formula & symmetry & system & theory & remark & result & measured \\
\hline
ThTe$_2$I$_2$ & C2/m & - & rev-vdW-DF2 & - & atomic volume 39.5 Å^3/atom & volume 39.44 Å³/atom (diffraction) \\
Dy$_2$CO & C2/c & (11$\bar{2}$) facet & r2SCAN & - & specific surface energy 1.47 J/m^2 & - \\
Mo$_3$B$_2$ & P4/mbm & - & isotropic Eliashberg theory in r2SCAN & - & isotropic Eliashberg T$_c$ 6.8 K & - \\
ThIr2Ge2 & P4/nmm & - & r2SCAN & - & atomic volume 18.4 Å^3/atom & - \\
In$_5$Bi$_2$Te & I4/mcm & (103) facet & r2SCAN+rVV10 & - & specific surface energy 0.48 J/m^2 & - \\
CdInAlSe$_4$ & I$\bar{4}$ & (100) facet & r2SCAN+rVV10 & - & specific surface energy 0.61 J/m^2 & - \\
Ca3Nb2O8 & C2/m & - & the Bethe-Salpeter equation for an X-ray absorption spectrum (on r2SCAN's bands) & at one of O's 3 sites & O K-edge XANES first-peak cross section (BSE) 2.02 Mb & - \\
Cu2GeS3 & Cmc21 & - & HSE06 & - & computed E$_g$ (direct) 1.65 eV; computed band gap including spin-orbit coupling 1.64 eV; ρ 4.39 g cm⁻³; ΔE vs. competing phases 5 meV/atom & Cu2GeS3 (Cc): band gap 1.65 eV (powder, 295 K, quantum-efficiency edge); Cu2GeS3 (β, cubic, F-43m): density 4.45 g/cm³ (experimental) \\
Zn$_2$Sn$_2$SbP$_3$ & C2 & - & r2SCAN & - & bulk modulus B$_0$ 65 GPa & - \\
AlSiTe & R$\bar{3}$m & bands: hse06, direction: fastest, kelvin: 300, field: 20, length: 50, mass: 0.24 & ensemble Monte Carlo (on r2SCAN's valleys corrected by HSE06, with an input set by hand) & with an input chosen by hand, still rising where the simulation ends & electron v$_d$,max 1.08 10⁷ cm/s & - \\
RbV$_3$O$_8$ & P2$_1$/m & - & r2SCAN & - & shear modulus μ 17 GPa; Young modulus 43 GPa & - \\
AuInSe2 & I-42m & - & Boltzmann equation in the hybrid HSE06 & - & off-diagonal share of the lattice thermal conductivity at 300 K in an HSE06 BTE calculation 3.80 %; κ$_L$,max/κ$_L$,min at 300 K (HSE06, BTE) 5.36; HSE06 Boltzmann-transport lattice thermal conductivity κ$_l$ along the poorest-conducting direction at 300 K 0.65 W/(m K); mean ratio of phonon linewidth to phonon frequency at 300 K from the Boltzmann equation with HSE06 force constants 1.68 %; directionally averaged HSE06 κ$_L$ at 300 K 2.54 W/(m K) & - \\
FeGa2Al6 & P-62m & - & r2SCAN & - & middle principal plasma frequency normalised by the highest 0.43; solar absorptance α$_s$ (flat surface) 33 %; luminous transmittance in daylight (10 nm film) 6.3 %; plasmonic figure of merit −ε′/ε″ at 555 nm 0.00; reflectance at 555 nm 68 %; reflectance difference between polarizations at 555 nm 2 points & - \\
Ba$_2$Cu$_2$S$_3$ & C2/m & - & HSE06 & - & net magnetization 0.00 μ_B/atom & - \\
NaBiO$_3$ & Pnma & - & r2SCAN & - & clamped-ion permittivity ε$_∞$ computed with the r2SCAN functional 5.97 & - \\
Zr$_3$InN & Pm$\bar{3}$m & - & r2SCAN & - & ΔH$_f$ -0.96 eV atom⁻¹ & - \\
Ba$_8$AgGa$_2$ & C2/m & - & r2SCAN+rVV10 & the magnetic order is undecided & largest atom-resolved magnetic moment 0.12 μB; μ_0M_s 0.08 T; magnitude of the spin polarisation P at the Fermi energy 13 % & - \\
double perovskite Ba$_2$TmNbO$_6$ & - & (311) facet & r2SCAN & - & specific surface energy 1.36 J/m^2 & - \\
CoBe2 & Fd-3m & (211) surface & r2SCAN & - & electron work function 4.45 eV & - \\
KGaSb$_4$ & Pnma & - & AMSET without the carriers' screening of phonons (r2SCAN's bands fitted to HSE06's, with spin-orbit coupling) & - & n-type Seebeck coefficient S (10¹⁹ cm⁻³, 600 K, AMSET) -257 μV/K; inverse electron lifetime due to polar phonons in the impurity-free crystal at 600 K 28.0 per ps; relative contribution of polar optical phonons to electron scattering in the pure crystal at 600 K 80 % & - \\
Mg$_2$Ge$_2$As$_3$P & C2 & - & r2SCAN & - & shear modulus μ 31 GPa; Young modulus 79 GPa & - \\
MgCoTi(PO4)3 & R3c & - & Boltzmann equation in r2SCAN+U & - & κ$_C$/(κ$_P$ + κ$_C$) at T = 300 K (r2SCAN+U phonon BTE) 25.24 %; mean phonon Γ/ω at 300 K (r2SCAN+U BTE) 2.61 % & - \\
Co$_{2}$Ge$_{2}$Nd & I4/mmm & - & r2SCAN+rVV10 & - & ρ 8.22 g cm⁻³; ΔE vs. competing phases -35 meV/atom; D(E$_F$) 0.54 per eV per atom & - \\
MgCdSe2 & P-4m2 & - & a model fitted to full electron-phonon transport (PBEsol, on bands fitted to HSE06's) & - & peak directionally averaged thermoelectric power factor for electrons, predicted by a model fit to full matrix elements 3.9 μW/(cm K²) & - \\
K$_5$Sb$_2$P$_2$ & C2/m & - & r2SCAN & - & shear modulus μ 10 GPa; Young modulus 26 GPa & - \\
Sc2Fe3Ir & R-3m & - & r2SCAN & - & ρ 8.15 g cm⁻³; ΔE vs. competing phases -20 meV/atom; cohesive energy of the solid 5.34 eV atom⁻¹; D(E$_F$) 0.38 per eV per atom & - \\
GeV3O9 & P4212 & temperature: 300 & Boltzmann equation in the hybrid HSE06 & - & mean ratio of phonon linewidth to phonon frequency at 300 K from the Boltzmann equation with HSE06 force constants 1.64 %; off-diagonal share of the lattice thermal conductivity at 300 K in an HSE06 BTE calculation 11.24 % & - \\
SnVO$_4$ & P$\bar{4}$2$_1$m & - & r2SCAN+U & - & net magnetization 0.00 μ_B/atom & - \\
Sr$_3$CaN$_2$Cl$_2$ & Cm & - & HSE06 & - & computed energy band gap 2.98 eV & - \\
Mn$_2$PdS$_4$ & Fd$\bar{3}$m & - & r2SCAN & - & ρ 4.60 g cm⁻³; ΔE vs. competing phases 48 meV/atom; cohesive energy of the solid 3.94 eV atom⁻¹; D(E$_F$) 0.32 per eV per atom & - \\
kesterite ZnAg$_2$GeS$_4$ & I$\bar{4}$, No. 82 & temperature: 900, bands: hse06, carriers: electrons, doping: 19 & strained cells' stresses (r2SCAN) & - & P-wave modulus M as provided to AMSET 90 GPa & - \\
Bi$_3$InTe$_4$ & Pm & - & r2SCAN+rVV10 & - & ω$_p$ (E ∥ a) 1.11 eV; plasma frequency along the b axis 1.09 eV; ω$_p$ (E ∥ c) 0.69 eV; maximum directional plasma frequency ω$_p$,max 1.11 eV & - \\